In2PAs (space group P3m1) was studied in GGA-PBE, where its volume per atom equals 28 Å³/atom.

the cobalt manganese phosphide CoMnP (space group #189) was studied in MACE-MPA-0 (machine-learned potential), where its volume per atom equals 11 Å³/atom. In the lab, CoMnP (Pnma) shows a volume of 11.64 Å³/atom (diffraction).

Sc2CO (space group R-3m) (+0.8% biaxial strain in the (0001) plane) was studied in r²SCAN, where its volume per atom equals 12 Å³/atom.

Within SevenNet-0 (machine-learned potential), Ge₃HfTi₂O₉ (space group #99) is found to have a volume per atom of 13 Å³/atom.